Calculations on Sn at the Al position (Sn_{Al}) in cubic Al1 Fe3 (Fm-3m) (25% Sn substitution) with DFT (PBEsol) yield a density of states within about 0.4 eV of the Fermi level of 0.941 states/eV per atom, a spin polarisation near the Fermi level of -27.14 %, a net spin moment of the cell of 23.19 μB and a largest spin moment on one atom of 2.459 μB.
With SevenNet-0 (machine-learned potential), we obtain for RbHgF3 (Pm-3m) a volume of 19.9 Å³ per atom. In the lab, it shows a volume of 17.86 Å³/atom (diffraction).
Calculations on the orthorhombic Ge1 Si7(010) surface (Cmm2) (14.2 Å film with H-terminated surfaces) with DFT (PBE) yield a distance between the film's outermost nuclei other than H of 12.88 Å and a shortest distance between two atoms other than H of 2.358 Å.
Calculations on S at the N position (S_{N}) (site 1 of 2) in rhombohedral N4 P1 Sc5 (R-3m) (1-in-16 replacement) with r2SCAN+D3(BJ)-ATM yield a substitution energy of 1.04 eV.
Calculations on monoclinic Ge2 Hf1 N8 Si2 Sn1 (Pm) with HSE06@PBE yield a calculated band gap of 2.98 eV.
Calculations on a neutral S-on-Mo antisite (site 1 of 2) in WMo2ReS8 (Pmm2) (24-atom cell) with rev-vdW-DF2 (remark: doubtful: the average over energy may be far from the value at the Fermi level itself, and can even change the other way) yield a density of states within about 0.4 eV of the Fermi level of 0.143 states/eV per atom.
Calculations on orthorhombic Mo1 S4 Zr1 (Pmmn) with DFT-LDA yield a lowest optical phonon at the zone centre (negative if imaginary) of 20.29 cm⁻¹.
With DFT-LDA, we obtain for the trigonal Ag1 In1 Sn1(11-20) surface (P3m1) (6.9 Å thick) (remark: doubtful: it includes the strain energy of another functional's geometry) a surface energy of 0.55 J/m².
With PBE+D3(BJ), we obtain for monoclinic Bi3 Sb1 Te6 (Pm) a formation energy of -0.20 eV per atom.
With DFT-LDA, we obtain for a sheet of InSbTe3 (R3m) (2 layers) (remark: doubtful) a work function of 5.31 eV.
Calculations on a (010) film of ZrSiN2F2 (about 7 Å thick (on the ordered crystal's own axes)) with DFT-LDA yield an ionization energy of 6.07 eV.
Calculations on cubic F12 Mg4 Na1 Rb3 (Im-3m) with SevenNet-0 (machine-learned potential) yield a transverse speed of sound in a polycrystal of 3.208 km/s and an elastic Debye temperature of 444.0 K.
Calculations on FeB-type TiSi (Pnma) with rSCAN yield a density of states within about 0.4 eV of the Fermi level of 0.366 states/eV per atom.
Calculations on a neutral B interstitial in W (Im-3m) (32-atom cell) with MS2 yield a density of states within about 0.4 eV of the Fermi level of 0.483 states/eV per atom.
Calculations on a neutral vacant N site (Va_{N}) in trigonal Hg2 Mg1 N2 (P-3m1) (supercell of 35 atoms) with r2SCAN meta-GGA yield a mean outward shift of the defect site's first shell of neighbours of 0.001 Å and a largest shift of a host atom of 0.234 Å.
With DFT (PBE), we obtain for the ilmenite-type MgSnO3(11-20) surface (R-3) (10.7 Å thick) a calculated band gap of 1.31 eV. As measured, MgSnO3 (phase not stated) has an optical gap of 3.38 eV (film, direct allowed, spray-deposited from 1:1 Mg:Sn solution, annealed at 500 C, Tauc plot).
With DFT (PBE), we obtain for a neutral vacant N site (Va_{N}) (next to 3 Al and 1 Sc) in orthorhombic Al3 N4 Sc1 (Pmm2) (supercell of 32 atoms) a mean outward shift of the defect site's first shell of neighbours of -0.001 Å and a largest shift of a host atom of 0.105 Å.
With r2SCAN+D3(BJ), we obtain for Sb2STe2 (C2/m) a formation energy of -0.19 eV per atom.
Calculations on the tetragonal In2 N5 Sc3(110) surface (I4/mmm) (6.8 Å thick) with PET-MAD-S 1.6 (machine-learned potential) yield a surface energy of 1.18 J/m².
Calculations on monoclinic B5 Ga1 Sb6 (Cm) with r2SCAN meta-GGA yield a mean distance from Sb to its 4 nearest neighbours of 2.340 Å.
With PET-OMat-S+D3(BJ) (machine-learned potential), we obtain for a neutral N vacancy (next to 2 Al and 4 Sc) in Sc4AlN5 (C2/m) (30-atom cell, from the pure elements) a formation energy of 3.78 eV.
Calculations on the (010) surface of SnGeTe2 (Cm) (8.6 Å film) with DFT (PBE) yield an ionization energy of 4.65 eV.
Calculations on monoclinic Ge4 S1 Se1 Sn2 Te4 (Pm) with DFT (PBE) yield a density of 5.676 g/cm³, a mean distance to the nearest neighbour of 2.816 Å, a mean distance from Se to its 6 nearest neighbours of 2.989 Å and a mean distance from S to its 6 nearest neighbours of 2.956 Å.
Calculations on the (001) surface of ZnWO4 (P2/c) (7.4 Å film) with HSE06@PBE yield an electron affinity of 4.98 eV.
With rev-vdW-DF2, we obtain for a 2D slab of orthorhombic Cl4 Cr3 In1 O4 (Fmm2) (2 ML) (remark: doubtful) an electron affinity of 4.80 eV.
With PBE+D3(BJ), we obtain for Cl at the S position (Cl_{S}) (site 1 of 4) in trigonal Mo1 S4 W1 (P-3m1) (4.17% Cl substitution) a calculated widest gap near the Fermi level of 0.426 eV and a calculated gap between filled and empty levels of 0.000 eV. In the lab, undoped Mo1 S4 W1 (alloy, P63/mmc) shows a band gap of 1.4 eV (photoluminescence at ambient conditions).
With r2SCAN+D3(BJ)-ATM, we obtain for a 2D slab of trigonal Pt1 Se1 Te1 (P3m1) (3 ML) a density of states within about 0.2 eV of the Fermi level of 0.197 states/eV per atom.
With DFT (PBE), we obtain for rhombohedral Al1 In1 S3 (R3c) a lattice constant a of 6.365 Å and a lattice constant c of 17.03 Å.
Calculations on the orthorhombic WP2(010) surface (22.3 Å thick) with SevenNet-l3i5 (machine-learned potential) yield a surface energy of 0.79 J/m².
With HSE06 hybrid DFT, we obtain for the orthorhombic As2 Ga3 P1(010) surface (Imm2) (6.0 Å thick) an ionization energy of 5.63 eV.
Calculations on a film with its surfaces parallel to the (110) planes of Pd1 Zn1 Zr2 (ca. 10 Å thick, outermost palladium exchanged for gold) with DFT (PBEsol) yield a mean distance to the nearest neighbour of 2.828 Å, a height between the outermost atoms of 7.854 Å and a distance from a replaced site to the nearest atom of the rest of the film of 2.864 Å.
With DFT (PBE), we obtain for the alpha-quartz SiO2(0001) surface (5.5 Å thick) a calculated band gap of 3.54 eV. In the lab, bulk SiO2 (hexagonal, P3121) shows a band gap of 8.9 eV (direct).